Calculated properties

Task: estimate the DFT (r2SCAN) result for trigonal InAl₂AsBi₂ in P3m1, no. 156.
Answer: ρ_calc 5.931 g cm⁻³, mean distance to the closest neighbouring atom 2.683 Å, a-axis lattice constant 4.418 Å, c-axis lattice parameter 10.96 Å and average Bi-site bond length (4 nearest neighbors) 2.767 Å

Q: What does DFT (r2SCAN) give for orthorhombic Au₃Sn in Pmmn, no. 59?
A: The ρ_calc is 15.42 g cm⁻³, the mean distance to the closest neighbouring atom is 2.908 Å, the a-axis lattice constant is 5.133 Å, the lattice constant b is 5.886 Å, the c-axis lattice parameter is 5.059 Å and the average Au-site bond length (12 nearest neighbors) is 3.004 Å.

Q: What does DFT (r2SCAN) give for Mg5SSe3Te in R3m?
A: The ρ_calc is 3.198 g cm⁻³, the mean distance to the closest neighbouring atom is 2.561 Å, the a-axis lattice constant is 4.232 Å, the c-axis lattice parameter is 52.02 Å and the average Mg-site bond length (4 nearest neighbors) is 2.598 Å.

Q: What does DFT (r2SCAN) give for rhombohedral VTa₄ in R-3m, no. 166?
A: The ρ_calc is 14.99 g cm⁻³, the mean distance to the closest neighbouring atom is 2.776 Å, the a-axis lattice constant is 4.599 Å, the c-axis lattice parameter is 14.05 Å and the average Ta-site bond length (8 nearest neighbors) is 2.822 Å.

Q: What does DFT (r2SCAN) give for FeTl3 in P42/mnm?
A: The ρ_calc is 11.10 g cm⁻³, the mean distance to the closest neighbouring atom is 2.751 Å, the a-axis lattice constant is 7.068 Å, the c-axis lattice parameter is 8.009 Å and the average first-shell bond length around the Tl site is 2.872 Å.

Task: estimate the DFT (r2SCAN) result for rhombohedral Ta₅Si in R-3m, no. 166.
Answer: ρ_calc 14.61 g cm⁻³, mean distance to the closest neighbouring atom 2.770 Å, a-axis lattice constant 5.378 Å, c-axis lattice parameter 12.70 Å and average first-shell bond length around the Ta site 2.961 Å
In experiments on Ta5Si (hexagonal), the density is 12.86 g/cm³ (theoretical density).

Task: estimate the DFT (r2SCAN) result for CsI in Fm-3m.
Answer: ρ_calc 3.649 g cm⁻³, mean distance to the closest neighbouring atom 3.895 Å, a-axis lattice constant 7.791 Å and shortest Cs–X distance (X any atom) 3.895 Å
Experimentally, it has a = 7.66 Å (β, rock-salt). Experimentally, CsI (Pm-3m) has a density of 4.532 g/cm³ (single crystal).

Task: estimate the DFT (r2SCAN) result for rhombohedral Y₂N in R-3m, no. 166.
Answer: ρ_calc 5.030 g cm⁻³, mean distance to the closest neighbouring atom 2.427 Å, a-axis lattice constant 3.511 Å, c-axis lattice parameter 35.58 Å and average Y-site bond length (3 nearest neighbors) 2.427 Å

Q: What does DFT (r2SCAN) give for cubic PdPtIn₂ in Fm-3m, no. 225?
A: The ρ_calc is 12.57 g cm⁻³, the mean distance to the closest neighbouring atom is 2.835 Å, the a-axis lattice constant is 6.548 Å and the average Pt-site bond length (8 nearest neighbors) is 2.835 Å.

Q: What does DFT (r2SCAN) give for rhombohedral Pb₃Cd₂S₂Se₃ in R3m, no. 160?
A: The ρ_calc is 7.440 g cm⁻³, the a-axis lattice constant is 4.168 Å and the average Cd-site bond length (6 nearest neighbors) is 2.846 Å.

Task: estimate the r2SCAN+rVV10 result for triclinic Li₂ReBr₅Cl in P1, no. 1 (remark: not the ground state).
Answer: ρ_calc 4.738 g cm⁻³, mean distance to the closest neighbouring atom 2.495 Å, a-axis lattice constant 6.484 Å, lattice constant b 6.497 Å, c-axis lattice parameter 7.117 Å and average distance between Cl and its 3 nearest neighbours 2.489 Å

Task: estimate the DFT (PBEsol) result for rhombohedral HfPd₂Te₆ in R-3, no. 148.
Answer: ρ_calc 8.193 g cm⁻³, mean distance to the closest neighbouring atom 2.728 Å, a-axis lattice constant 6.843 Å, c-axis lattice parameter 17.35 Å, average distance between Pd and its 6 nearest neighbours 2.721 Å and average distance between Hf and its 6 nearest neighbours 2.848 Å

Q: What does DFT (r2SCAN) give for InGa4P3Sb2 in R3m?
A: The ρ_calc is 4.908 g cm⁻³, the mean distance to the closest neighbouring atom is 2.465 Å, the a-axis lattice constant is 4.116 Å, the c-axis lattice parameter is 50.52 Å and the average P-site bond length (4 nearest neighbors) is 2.479 Å.

Task: estimate the DFT (PBEsol) result for tetragonal La₃SnC in I4mm, no. 107.
Answer: ρ_calc 6.600 g cm⁻³, mean distance to the closest neighbouring atom 2.591 Å, a-axis lattice constant 4.879 Å, c-axis lattice parameter 11.57 Å and average C-site bond length (5 nearest neighbors) 2.467 Å

Q: What does hybrid DFT (HSE06) give for MgSc2O4 in Cmce?
A: The ρ_calc is 3.672 g cm⁻³, the mean distance to the closest neighbouring atom is 1.979 Å, the a-axis lattice constant is 5.517 Å, the lattice constant b is 11.06 Å, the c-axis lattice parameter is 5.281 Å and the average Sc-site bond length (8 nearest neighbors) is 2.514 Å.

Q: What does DFT (r2SCAN) give for rhombohedral ordered Ge₀.₆₂₅Sn₀.₃₇₅ in R3m, no. 160?
A: The ρ_calc is 5.457 g cm⁻³, the mean distance to the closest neighbouring atom is 2.569 Å, the a-axis lattice constant is 4.260 Å, the c-axis lattice parameter is 41.77 Å and the average Sn-site bond length (4 nearest neighbors) is 2.633 Å.

Task: estimate the hybrid DFT (HSE06) result for tetragonal CaNbNO₂ in P4mm, no. 99.
Answer: ρ_calc 4.354 g cm⁻³, mean distance to the closest neighbouring atom 1.996 Å, a-axis lattice constant 3.813 Å, c-axis lattice parameter 4.695 Å and average Ca-site bond length (8 nearest neighbors) 2.627 Å

Task: estimate the DFT (r2SCAN) result for orthorhombic V₃Ag in Cmmm, no. 65.
Answer: ρ_calc 7.573 g cm⁻³, mean distance to the closest neighbouring atom 2.557 Å, a-axis lattice constant 3.077 Å, lattice constant b 4.260 Å, c-axis lattice parameter 8.721 Å and average first-shell bond length around the V site 2.770 Å

Task: estimate the DFT (r2SCAN) result for monoclinic Au₂Ag₈InSb in C2/m, no. 12.
Answer: ρ_calc 11.28 g cm⁻³, mean distance to the closest neighbouring atom 2.906 Å, angle between the a and c axes of the conventional cell 107.7 °, average distance between In and its 12 nearest neighbours 2.977 Å and average distance between Sb and its 12 nearest neighbours 2.990 Å

Q: What does hybrid DFT (HSE06) give for fergusonite LuNbO₄ in C2/c, no. 15?
A: The ρ_calc is 7.729 g cm⁻³, the mean distance to the closest neighbouring atom is 1.937 Å, the a-axis lattice constant is 6.985 Å, the lattice constant b is 10.86 Å, the c-axis lattice parameter is 5.040 Å and the angle between the a and c axes of the conventional cell is 131.8 °.
Experiment gives it a = 6.981, b = 10.827, c = 5.041 Å (single crystal, single-crystal X-ray diffraction, on the paper's own axes).

Task: estimate the DFT (r2SCAN) result for tetragonal CuIn₃P₂Se₂ in P-4m2, no. 115.
Answer: ρ_calc 5.177 g cm⁻³, mean distance to the closest neighbouring atom 2.506 Å, a-axis lattice constant 4.157 Å, c-axis lattice parameter 11.65 Å and average Cu-site bond length (4 nearest neighbors) 2.431 Å

Q: What does r2SCAN+D3(BJ) give for rhombohedral ordered AgGaSe₁.₅Te₀.₅ in R3m, no. 160?
A: The ρ_calc is 5.625 g cm⁻³, the mean distance to the closest neighbouring atom is 2.493 Å, the a-axis lattice constant is 4.025 Å, the c-axis lattice parameter is 45.42 Å and the average Ag-site bond length (4 nearest neighbors) is 2.550 Å.

Q: What does DFT (r2SCAN) give for tetragonal NiAl₄Ge in P4/mmm, no. 123?
A: The ρ_calc is 3.975 g cm⁻³, the mean distance to the closest neighbouring atom is 2.461 Å, the a-axis lattice constant is 4.040 Å, the c-axis lattice parameter is 6.122 Å and the average Ge-site bond length (8 nearest neighbors) is 2.657 Å.

Task: estimate the DFT (r2SCAN) result for orthorhombic Fr₂S₃ in Cmc2₁, no. 36.
Answer: ρ_calc 4.852 g cm⁻³, mean distance to the closest neighbouring atom 2.667 Å, a-axis lattice constant 7.817 Å, lattice constant b 11.43 Å, c-axis lattice parameter 8.311 Å and nearest-neighbor distance averaged over S atoms 2.089 Å